Computed values

PET-OMAD-S (machine-learned potential) gives AlPd3 [Pm-3m, cubic] (at the lattice parameters of Pd3Sn) a polycrystalline P-wave velocity of 4.165 km/s, a transverse acoustic velocity vT in polycrystalline form of 1.877 km/s and a Debye temperature from elastic constants of 251.8 K.
DFT-PBEsol gives CrPt6Sn [P4/mmm] a DOS within ~0.2 eV of EF of 1.060 states/eV per atom, an electron spin polarization in an energy window around EF of 55.47 % and a largest atomic spin magnetic moment of 2.700 μB.
DFT (LDA) gives CaK2I4 [I4/mmm, tetragonal] a minimum optical phonon frequency ω_min at the Γ point (imaginary modes negative) of -35.01 cm^-1.
HSE03 predicts that antimony trifluoride [P6_3/mmc, hexagonal] has a calculated electronic band gap of 5.2 eV. Experiment gives SbF3 (Ama2) an optical gap of 4.3 eV (UV-vis-NIR absorption edge).
DFT-PBEsol predicts that Os4O5 [Cmcm, orthorhombic] has a DOS within ~0.4 eV of EF of 0.599 states/eV per atom, a G_VRH of 75.40 GPa, an E_Hill of 201.5 GPa, a Voigt-Reuss-Hill Poisson ratio ν_VRH of 0.336, a polycrystalline P-wave velocity of 4.852 km/s and a transverse acoustic velocity vT in polycrystalline form of 2.412 km/s.
r2SCAN-L gives Ag2HgMg3 [P4/mmm, tetragonal] (remark: doubtful) an absorption index k at 589 nm of 4.940.
PET-MAD-S 1.6+D3(BJ) (machine-learned potential) predicts that InAgP2SeS5 [P1, triclinic] (remark: without LO-TO splitting) has a top zone-centre optical mode of 539 cm^-1.
EAM (force field) predicts that Cu2Ag2Ni3 [C2/m, monoclinic] has a minimum optical phonon frequency ω_min at the Γ point (imaginary modes negative) of 89.81 cm^-1.
PET-OMat-S (machine-learned potential) predicts that Ir2Ti2Y [I4/mmm, tetragonal] (remark: without LO-TO splitting) has a top zone-centre optical mode of 297 cm^-1.
DFT-r2SCAN gives alpha-MoB2 [P6/mmm] (-1.5% biaxial strain in the (11-20) plane) a strain perpendicular to the (11-20) plane of 0.918 %.
DFT-PBEsol gives Sr2Ca2PBiO [I4mm] an average electron effective mass of 0.19 m_e.
SevenNet-l3i5 (machine-learned potential) predicts that Ga3Ru2Y2 [C2/m, monoclinic] has a G_VRH of 26.33 GPa, an E_Hill of 72.59 GPa, a Voigt-Reuss-Hill Poisson ratio ν_VRH of 0.379, a polycrystalline P-wave velocity of 4.284 km/s, a transverse acoustic velocity vT in polycrystalline form of 1.893 km/s and a Debye temperature from elastic constants of 238.3 K.
HSE06+D3(BJ) predicts that Hf4S5Te3 [P3m1, trigonal] (remark: doubtful: it includes the strain energy of another functional's geometry) has an E_form of -1.5 eV/atom.
SevenNet-l3i5 (machine-learned potential) gives Ni2Au7 [P-31m, trigonal] an E_form of 0.1 eV/atom.
DFT-r2SCAN predicts that YLaSbAs [R3m, rhombohedral] has a DOS within ~0.2 eV of EF of 0.096 states/eV per atom, a G_VRH of 40.89 GPa, an E_Hill of 101.7 GPa, an elastic constant C11 of 115.7 GPa, an elastic constant C12 of 34.86 GPa and an elastic constant C13 of 46.76 GPa.
DFT-HSE06 predicts that Hg3Mg3Se4Te2 [P3m1, trigonal] (under 3 GPa) has a calculated Eg (direct) of 0.453 eV.
DFT (LDA) predicts that TaKO2 [R3m, rhombohedral] has an elastic constant C33 of 345.2 GPa, an elastic constant C44 of 69.16 GPa, a Voigt-Reuss-Hill Poisson ratio ν_VRH of 0.249, a polycrystalline P-wave velocity of 5.968 km/s, a transverse acoustic velocity vT in polycrystalline form of 3.452 km/s and a Debye temperature from elastic constants of 497.8 K.
DFT-r2SCAN predicts that ZnCo2Y3 [P4/mmm, tetragonal] has an incompressibility of 69 GPa.
vdW-DF-cx predicts that NbTiN [P4/nmm, tetragonal] (at the lattice parameters of ZrNbN) has a DOS within ~0.2 eV of EF of 0.559 states/eV per atom.
DFT-r2SCAN predicts that SnBa2Se2S2 [P2_1/m, monoclinic] (remark: doubtful) has a hole eff. mass (directional harmonic avg.) of 0.500 m_e.
DFT-PBEsol predicts that molybdenum monoboride [I4_1/amd, tetragonal] (-4.5% [001] uniaxial strain, lateral dimensions fixed) has a DOS within ~0.2 eV of EF of 0.314 states/eV per atom, an energy difference ΔE with respect to the unstrained lattice of 42.20 meV per atom and a longitudinal stress in uniaxial tension (+) or compression (−) of -31.35 GPa.
DFT (LDA) predicts that Cu2Sc3Mg [P4/mmm, tetragonal] has a DOS within ~0.2 eV of EF of 0.791 states/eV per atom.
r2SCAN+rVV10 predicts that GeBi2Sb2Te7 [P-3m1] (remark: without LO-TO splitting) has a top zone-centre optical mode of 170 cm^-1.
evGW0@r2SCAN predicts that Sn2PbSrO6 [P4/nbm, tetragonal] has a calculated electronic band gap of 3.6 eV.
DFT-PBEsol gives CdP2 [Pna21] (at 4 GPa) a hole eff. mass (directional harmonic avg.) of 0.514 m_e.
MACE-MPA-0 (machine-learned potential) predicts that Ga2NiCoCa [P4_2/mmc, tetragonal] has an elastic constant C44 of 29.58 GPa, a Voigt-Reuss-Hill Poisson ratio ν_VRH of 0.315, a polycrystalline P-wave velocity of 4.341 km/s, a transverse acoustic velocity vT in polycrystalline form of 2.257 km/s and a Debye temperature from elastic constants of 291.7 K.
r2SCAN+D3(BJ) gives PdS2Br6 [P-1] a calculated electronic band gap of 1.3 eV.
PBEsol+D3 gives Mg5SeTe4 [I-4, tetragonal] a calculated electronic band gap of 2.5 eV.
DFT-PBEsol gives CaY3Al8 [R3m] (-1% biaxial strain in the (0001) plane) an atomic volume of 20 A^3/atom.
PET-MAD-S 1.6 (machine-learned potential) gives CdPb4SSe4 [I4/m] an elastic constant C44 of 14.31 GPa, a Voigt-Reuss-Hill Poisson ratio ν_VRH of 0.304, a polycrystalline P-wave velocity of 3.194 km/s, a transverse acoustic velocity vT in polycrystalline form of 1.696 km/s and a Debye temperature from elastic constants of 186.4 K.
HSE06@PBE gives a free-standing 2D crystal of InSbGeTe4 a calculated Eg (direct) of 1.102 eV.
DFT (LDA) gives CH5NSe2 [Pc, monoclinic] (under 4 GPa) a calculated Eg (direct) of 0.631 eV.